DFT results

Sr6Y2Al4O15 (C2) by r2SCAN → rms displacement along one axis at 0 K (Sr) 0.043 Å, rms displacement along one axis at 0 K (Y) 0.034 Å, rms displacement along one axis at 0 K (Al) 0.042 Å, rms displacement along one axis at 0 K (O) 0.063 Å
CaGe<sub>4</sub>O<sub>9</sub> (C2, no. 5) by r2SCAN (remark: signs depend on the cell's orientation) → second-harmonic coefficient (d22) 0.44 pm/V, second-harmonic coefficient (d14) -0.37 pm/V, second-harmonic coefficient (d23) -0.32 pm/V, second-harmonic coefficient (d16) -0.16 pm/V
SbF<sub>5</sub> (C2/c, no. 15) by r2SCAN and r2SCAN+rVV10 → static permittivity 5.5
SrHfVO5 (No. 15) by r2SCAN+U and HSE06 → static permittivity 24.8
SeO2 (P41212) by r2SCAN → refractive indices for light polarised (across c) 2.098, refractive indices for light polarised (along c) 2.212 [lab value: SeO2 (P42/mbc): refractive index 1.76 (at 589 nm, in the basal plane), refractive index 1.76 (at 589 nm)]
Pt2In2O7 (Fd-3m), at 300 K by r2SCAN → median free path (heat carriers) 120 nm, median speed (heat carriers) 3.3 km/s, median lifetime (heat carriers) 39 ps
dolomite-type SrSn(BO<sub>3</sub>)<sub>2</sub> by r2SCAN → mean on site force constant (Sr) 109 N/m, mean on site force constant (Sn) 446 N/m, mean on site force constant (B) 620 N/m, mean on site force constant (O) 335 N/m
YAlTeO<sub>6</sub> (P-31c, no. 163), calculated at 600 K by r2SCAN → cubic forces at classical thermal displacements percent of harmonic 17, four phonon percent of heat carrying phonons scattering 5, tunnelling percent of conductivity 9
Ge<sub>2</sub>SeS (R3m, no. 160) by r2SCAN+rVV10 → theoretical least direct gap 1.37 eV [lab value: Ge2SeS (alloy, Pnma): smallest direct gap 1.38 eV (polarised absorption and photoreflectance)]
HfTiO<sub>4</sub> (P1, no. 1) by r2SCAN (remark: signs depend on the cell's orientation) → Pockels coefficient (r22) 4.00 pm/V, Pockels coefficient (r43) 1.68 pm/V, Pockels coefficient (r32) 1.55 pm/V, Pockels coefficient (r61) 1.54 pm/V, Pockels coefficient (r12) 1.53 pm/V, Pockels coefficient (r11) 1.30 pm/V
Ca<sub>6</sub>Sn<sub>2</sub>NH (Fm-3m, no. 225), calculated at 300 K by r2SCAN → median free path (heat carriers) 29 nm, median speed (heat carriers) 2.6 km/s, median lifetime (heat carriers) 11 ps
SrHgGeSe<sub>4</sub> (Ama2, no. 40), calculated at 300 K by r2SCAN+rVV10 → median free path (heat carriers) 5.3 nm, median speed (heat carriers) 1.3 km/s, median lifetime (heat carriers) 4.7 ps
CaGeSe2 (Pm) by r2SCAN+rVV10 and r2SCAN → elastic constant (C44) 12.5 GPa, elastic constant (C55) 11.1 GPa, elastic constant (C66) 42.9 GPa, elastic constant (C15) 1.5 GPa, elastic constant (C25) 1.4 GPa, elastic constant (C35) 1.4 GPa
Ba<sub>2</sub>In<sub>2</sub>O<sub>5</sub> (I-42m, no. 121) by r2SCAN (remark: signs depend on the cell's orientation) → electrons' part of the Pockels coefficient (r63) -2.05 pm/V, electrons' part of the Pockels coefficient (r41) -2.11 pm/V
Ba<sub>2</sub>ScGaO<sub>5</sub> (Imma, no. 74) by r2SCAN → strongest infrared line 267 cm-1, strongest infrared line's intensity 1309 km/mol, total infrared intensity 7562 km/mol, highest polar longitudinal frequency 817 cm-1
NiP<sub>2</sub>O<sub>6</sub> (C2/c, no. 15) by r2SCAN+U → isochoric specific heat at 298 K 0.647 J/(g K)
Sr9As4S15 (R3m) by r2SCAN and r2SCAN+rVV10 (remark: signs depend on the cell's orientation) → Pockels coefficient (r33) 6.77 pm/V, Pockels coefficient (r51) 1.71 pm/V, Pockels coefficient (r13) 1.40 pm/V, Pockels coefficient (r22) 0.36 pm/V
CuGaSeS (I212121) by HSE06 with spin–orbit coupling → undoped conductivity over relaxation time (a, 900 K) 0.00012 ×10¹⁸ per Ω m s, undoped conductivity over relaxation time (b, 900 K) 0.00011 ×10¹⁸ per Ω m s, undoped conductivity over relaxation time (c, 900 K) 0.00011 ×10¹⁸ per Ω m s
BaBi<sub>2</sub>Al<sub>4</sub>O<sub>12</sub> (I4/m, no. 87) by r2SCAN → mean phonon frequency (Ba) 80 cm-1, mean phonon frequency (Bi) 165 cm-1, mean phonon frequency (Al) 408 cm-1, mean phonon frequency (O) 471 cm-1
In<sub>4</sub>AsP<sub>3</sub> (Amm2, no. 38) by r2SCAN with spin–orbit coupling (remark: The undoped crystal's own electrons and holes change the coefficient by 10 μV/K or more up to 10¹⁸ per cm³ at 900 K, and the second set's often at heavier doping and lower temperature too. Those values hang on the gap, and on giving electrons and holes the same relaxation time. r2SCAN usually makes a gap too narrow. HSE06 gives these bands a gap of 1.06 eV) → undoped conductivity over relaxation time (a, 600 K) 0.0023 ×10¹⁸ per Ω m s, undoped conductivity over relaxation time (a, 900 K) 0.050 ×10¹⁸ per Ω m s, undoped conductivity over relaxation time (b, 600 K) 0.0022 ×10¹⁸ per Ω m s, undoped conductivity over relaxation time (b, 900 K) 0.047 ×10¹⁸ per Ω m s, undoped conductivity over relaxation time (c, 600 K) 0.0022 ×10¹⁸ per Ω m s, undoped conductivity over relaxation time (c, 900 K) 0.048 ×10¹⁸ per Ω m s
Lu<sub>2</sub>Ti<sub>2</sub>O<sub>7</sub> (P2<sub>1</sub>, no. 4) by r2SCAN → highest polar longitudinal frequency 854 cm-1
Ba<sub>6</sub>Lu<sub>2</sub>W<sub>3</sub>O<sub>18</sub> (R-3m, no. 166) by r2SCAN (remark: without LO-TO splitting) → top optical phonon 849 cm⁻¹
Rb<sub>2</sub>RhF<sub>6</sub> (P-3m1, no. 164) by r2SCAN (remark: without LO-TO splitting) → top optical phonon 577 cm⁻¹
TaMo<sub>2</sub>O<sub>8</sub> (Cm, no. 8) by r2SCAN+U and HSE06 (remark: signs depend on the cell's orientation) → piezoelectric strain coefficient (d31) 3.8 pC/N, piezoelectric strain coefficient (d32) -4.3 pC/N, piezoelectric strain coefficient (d33) -11.1 pC/N, piezoelectric strain coefficient (d35) 0.5 pC/N
Cu(NO3)2 (Pmn21) by r2SCAN and HSE06 (remark: signs depend on the cell's orientation) → piezoelectric strain coefficient (d15) 1.8 pC/N, piezoelectric strain coefficient (d24) -5.8 pC/N, piezoelectric strain coefficient (d31) 1.4 pC/N, piezoelectric strain coefficient (d32) -7.1 pC/N, piezoelectric strain coefficient (d33) 0.4 pC/N
Mo<sub>3</sub>Al<sub>8</sub> (C2/m, no. 12), calculated at 300 K by r2SCAN → lattice thermal conductivity 14 W/(m K), isotopically pure lattice thermal conductivity 14 W/(m K), lattice thermal conductivity in 100 nm grains 9.2 W/(m K), lattice thermal diffusivity 5.8 mm²/s, isochoric heat capacity 2.39 MJ/(m³ K), heat capacity weighted anharmonic linewidth percent of frequency 0.68
AlSe (P6<sub>3</sub>/mmc, no. 194), conduction-band electrons by HSE06 with spin–orbit coupling → highest power factor over relaxation time (300 K) 12 ×10¹⁰ W/(m K² s), highest power factor over relaxation time (600 K) 35 ×10¹⁰ W/(m K² s), highest power factor over relaxation time (900 K) 58 ×10¹⁰ W/(m K² s)
Ba<sub>2</sub>YAlO<sub>5</sub> (P2<sub>1</sub>/c, no. 14), calculated at 600 K by r2SCAN → frequency below which heat is carried in 100 nm grains (50%) 49 cm-1, frequency below which heat is carried in 100 nm grains (90%) 420 cm-1
Ag<sub>2</sub>BeSiS<sub>4</sub> (I-4, no. 82), calculated at 300 K by r2SCAN → lattice thermal conductivity 1.4 W/(m K), isotopically pure lattice thermal conductivity 1.4 W/(m K), lattice thermal conductivity in 100 nm grains 1.2 W/(m K), lattice thermal diffusivity 0.76 mm²/s, isochoric heat capacity 1.85 MJ/(m³ K), heat capacity weighted anharmonic linewidth percent of frequency 3.7
Sr<sub>3</sub>Sc(BO<sub>3</sub>)<sub>3</sub> (R-3, no. 148), hole transport by r2SCAN with spin–orbit coupling (remark: The holes are so heavy that they may hop rather than move in bands, which the calculation assumes) → Seebeck coefficient at 900 K (doping 1e+18 per cm³) 837 μV/K, Seebeck coefficient at 900 K (doping 1e+19 per cm³) 639 μV/K, Seebeck coefficient at 900 K (doping 1e+20 per cm³) 440 μV/K, Seebeck coefficient at 900 K (doping 1e+21 per cm³) 240 μV/K
CaZnOS (Pnma, no. 62) by r2SCAN → mean phonon frequency (Ca) 202 cm-1, mean phonon frequency (Zn) 167 cm-1, mean phonon frequency (O) 413 cm-1, mean phonon frequency (S) 234 cm-1
IrO2 (P42/mnm) by PBEsol with spin–orbit coupling → plasma energy 3.3 eV, root mean square Fermi speed 0.31 ×10⁶ m/s, coupling weighted logarithmic mean phonon energy 47 meV, coupling weighted root mean square phonon energy 62 meV, lambda times mean square phonon energy 690 meV², phonon energy below which half of lambda lies 47 meV